Rb2GeF4Br2 (space group I4/mmm) | PBEsol | volume: 24.9 Å³/atom
Ta<sub>3</sub>NbGa<sub>4</sub> (space group Cm) | PBEsol | volume: 16.0 Å³/atom
Si<sub>4</sub>CGe<sub>3</sub> (space group Amm2), pressure: 3 GPa | r2SCAN | volume: 17.9 Å³/atom
SrPtSb (space group P6<sub>3</sub>/mmc) | BEEF-vdW | volume: 28.2 Å³/atom
Ga<sub>2</sub>AlB<sub>3</sub>N<sub>2</sub>P<sub>4</sub> (space group Cm), under biaxial strain of +0.75% in the (001) plane | HSE06 | volume: 13.2 Å³/atom
TiPd (space group P4/mmm) | PBEsol | volume: 15.3 Å³/atom; vs experimental value: TiPd (Pm-3m): volume 16.08 Å³/atom (diffraction)
Ac<sub>2</sub>O<sub>3</sub> (space group P-3m1) | r2SCAN+rVV10 | volume: 18.1 Å³/atom; vs experimental value: volume 18.16 Å³/atom (diffraction)
Ca<sub>3</sub>NP (space group P6<sub>3</sub>/mmc) | r2SCAN+rVV10 | volume: 20.9 Å³/atom; vs experimental value: Ca3NP (Pm-3m): volume 21.16 Å³/atom (diffraction)
zinc blende BeSe | PET-OMat-S (machine-learned potential) | volume: 17.4 Å³/atom
ScCuSi (space group Cmcm) | PBEsol | volume: 15.4 Å³/atom
Ti<sub>2</sub>Pt<sub>2</sub>Cu<sub>2</sub>InAl (space group P-4m2) | BEEF-vdW | volume: 15.6 Å³/atom
Ba<sub>2</sub>CoSn (space group R3m) | PBEsol | volume: 38.2 Å³/atom
beta-PbO (space group Pbcm) | LDA | volume: 18.2 Å³/atom; vs experimental value: volume 19.30 Å³/atom (diffraction)
Cu<sub>3</sub>TaTe<sub>4</sub> (space group P-43m) | r2SCAN | volume: 26.5 Å³/atom
Rb<sub>2</sub>NaRhBr<sub>6</sub> (space group P-3m1) | r2SCAN | volume: 33.3 Å³/atom
Y3ScAl4Ge4 (space group Cm) | N12 | volume: 19.0 Å³/atom
white tin (Sn), under biaxial strain of -0.8% in the (100) plane | r2SCAN | volume: 27.3 Å³/atom; vs experimental value: unstrained Sn (I41/amd): volume 27.06 Å³/atom (298 K, diffraction)
BaNb<sub>2</sub>O<sub>6</sub> (space group P4/mmm) | PBEsol | volume: 14.0 Å³/atom; vs experimental value: BaNb2O6 (P21/c): volume 13.86 Å³/atom (diffraction)
Ga<sub>2</sub>Al<sub>2</sub>AsSb<sub>3</sub> (space group P3m1) | PET-OMat-S (machine-learned potential) | volume: 28.7 Å³/atom
zinc blende CoN, pressure: 6 GPa | PBEsol | volume: 9.1 Å³/atom
ScAlO<sub>3</sub> (space group R-3) | r2SCAN+D3(BJ)-ATM | volume: 10.0 Å³/atom; vs experimental value: ScAlO3 (Pnma): volume 9.30 Å³/atom (283 K, diffraction)
PbSn<sub>5</sub>Te<sub>6</sub> (space group C2/m) | SG4 | volume: 31.0 Å³/atom
AuAg<sub>2</sub>Zn (space group P4/mmm) | r2SCAN+SOC | volume: 16.4 Å³/atom
Ba<sub>4</sub>C<sub>3</sub>F (space group Pm-3m) | r2SCAN | volume: 24.3 Å³/atom
TiMo<sub>5</sub> (space group Cmmm) | HSE03 | volume: 15.4 Å³/atom
K<sub>2</sub>YO<sub>6</sub>I (space group Fm-3m), under biaxial strain of +1% in the (001) plane | HSE06 | volume: 14.1 Å³/atom
CsCu<sub>2</sub>Cl<sub>2</sub>I (space group P2<sub>1</sub>/m) | r2SCAN+SOC | volume: 29.0 Å³/atom
YCu4Zn2 (space group I4/mmm), +2.25% biaxial strain in the (001) plane | r2SCAN | volume: 14.9 Å³/atom
HfZr<sub>4</sub>MoN<sub>6</sub> (space group P3m1) | r2SCAN+SOC | volume: 11.6 Å³/atom
NaBaScWO<sub>6</sub> (space group F-43m) | MACE-MPA-0 (machine-learned potential) | volume: 13.6 Å³/atom
C49 TiSi<sub>2</sub> (space group Cmcm), under uniaxial strain of +4.5% in the [001] direction | rMS-RPBEl | volume: 14.6 Å³/atom; vs experimental value: unstrained TiSi2 (Fddd): volume 14.14 Å³/atom (diffraction)
HfPtNiGa (space group P-6m2) | TM | volume: 15.4 Å³/atom